Simulation summary

GGA-PBEsol gives rock-salt RbF in Fm-3m (-1% uniaxial strain along [110]) a total (electronic + ionic) dielectric constant of 6.9. As measured, unstrained RbF (Fm-3m) has a static permittivity of 6.48 (293 K).

mBEEF predicts that SrAgO2 in P4/mmm has a volume per atom of 15.2 Å³ per atom.

AM05 predicts that Au$_3$Ag$_5$ in P2/m (remark: doubtful: it includes the strain energy of another functional's geometry) has a ΔE$_f$ of -0.03 eV/atom.

r²SCAN gives CrScMg$_2$O$_6$ in C2/m a density of states within about 0.2 eV of the Fermi energy of 0.119 states/eV per atom, a spin polarization near the Fermi level of 100 % and a largest atomic spin magnetic moment of 1.350 Bohr magnetons.

PBEsol+DMFT predicts that NiFe$_7$ in Pmmm has a largest screened d-shell local moment in the paramagnetic phase of 2.202 Bohr magnetons and a maximum instantaneous local moment of a d shell of 2.561 Bohr magnetons.

GGA-PBEsol gives calcium orthostannate (Ca$_2$SnO$_4$) in Fddd a median photon energy hν for optical transitions of 7.909 eV.

r²SCAN gives Al$_6$PtCo$_3$Ru$_2$ in P4/mmm a v$_t$ (polycrystal) of 3.743 km/s and a Debye characteristic temperature from elastic data of 533.0 K.

HSE06 gives PbCdLa in P6$_3$mc (remark: doubtful) a bulk modulus K of 51 GPa.

HISS predicts that ordered Ba$_{0.25}$Sr$_{0.75}$PtTe in C2/m (ε_[010] = -0.5%, uniaxial) has a theoretical E$_g$ of 0.00 eV.

r²SCAN predicts that Fe3Co4Si in Cmmm has a volume per atom of 11.2 Å³ per atom.

GGA-PBEsol gives BaCsH$_3$ in Pm$\bar{3}$m a volume per atom of 26.9 Å³ per atom.

rVV10 predicts that C22H14N2 in P21/c has a lowest optical phonon frequency at Γ (imaginary shown as negative) of 38.39 1/cm.

GGA-PBEsol gives K2MgCoH6 in P-3m1 (at 2.5 GPa) a volume per atom of 12.4 Å³ per atom.

GGA-PBEsol gives ordered Cd$_{0.5}$Zn$_{0.5}$BeS$_2$ in P3m1 a bulk modulus K of 78 GPa.

LDA predicts that CoRhMo$_2$ in P4/mmm has a bulk modulus K of 316 GPa.

HSE06 gives Al$_4$NiCoW$_2$ in P4/mmm a theoretical E$_g$ of 0.00 eV.